DFT results

α-Ga$_2$O$_3$ (space group R$\bar{3}$c) was studied in GGA-PBEsol, where its cell volume per atom equals 9.7 Å^3/atom. When Ga2O3 (C2/m) is measured, the volume is 10.44 Å³/atom (273 K, diffraction).
ordered Ge$_{0.75}$Si$_{0.25}$O$_2$ (space group Cmmm) was studied in r²SCAN, where its maximum first-shell Ge–neighbour separation r$_{max}$ equals 1.914 Å.